DFT results

| formula | space group | case | functional | remark | result | measured |
|---|---|---|---|---|---|---|
| NbP | I41md | (001) in-plane biaxial strain of -0.8% | GGA-PBE | - | minimum optical phonon frequency ω_min at the Γ point (imaginary modes negative) 180.1 cm^-1 | - |
| ZrSnS3Se | P3m1 | - | r2SCAN meta-GGA | - | calculated energy gap 0.76 eV | - |
| InB3N2P2 | P3m1 | - | PET-OMAD-S (machine-learned potential) | doubtful: it includes the strain energy of another functional's geometry | ΔE_f 0.51 eV per atom | - |
| Sn2GeSiO8 | Cmm2 | - | GGA-PBE | - | hole conductivity effective mass (directional harmonic mean) 1.641 m0 | - |
| TbFe4Cd | P63/mmc | - | GGA-PBE | - | average volume per atom 15.4 A^3/atom | - |
| DyLaRu6C4 | P6/mmm | (11-20) in-plane biaxial strain of +2.4% | r2SCAN meta-GGA | - | net magnetization 0.41 μB per atom | - |
| LiAlS2 | R3m | keeping the LiAlSe2 lattice | r2SCANh | - | calculated minimum direct band gap 2.383 eV | - |
| ScVW | Imma | - | revPBE | - | density of states N(E) averaged over approximately E_F ± 0.2 eV 1.660 states/eV per atom; spin polarization around the Fermi energy -14.04 %; maximum local spin moment 0.494 μ_B | - |
| Lu2FeC4 | Ibam | - | GGA-PBE | - | lattice constant a 7.416 Å; unit-cell parameter b 9.311 Å; c 4.933 Å | - |
| WS2 | P63/mmc | - | GFN1-xTB (tight binding) | - | average volume per atom 17.1 A^3/atom | volume 17.68 Å³/atom (diffraction) |
| Au3Cu4 | Imm2 | (001) in-plane biaxial strain of -1% | EAM (force field) | doubtful: it relaxed to a cell whose proportions differ from the given one's by over 8% | average volume per atom 13.7 A^3/atom | - |
| RbPb2PBr2 | P-6m2 | (0001) in-plane biaxial strain of +1% | GW (G0W0 from PBE) | - | calculated energy gap 0.56 eV | - |